Calculated properties

When Cr2B (Fddd) is calculated with PBEsol, the mean atomic volume is 9.1 Å³ per atom. As measured, Cr2B (I4/mcm) has a volume of 9.67 Å³/atom (diffraction).

We ran HSE06 on NpI₃ (P6₃/m, #176) (remark: not the ground state) and found that its magnetic moment per atom is 1.00 μ_B/atom.

When ZrAuGa(010) surface (Pnma, #62) (8.0 Å slab) is calculated with WC, the density of states within about 0.2 eV of the Fermi energy is 0.968 states/eV per atom.

When Ba₄CuZn (P4/mmm, #123) is calculated with PET-OMat-S (machine-learned potential), the incompressibility is 14 GPa.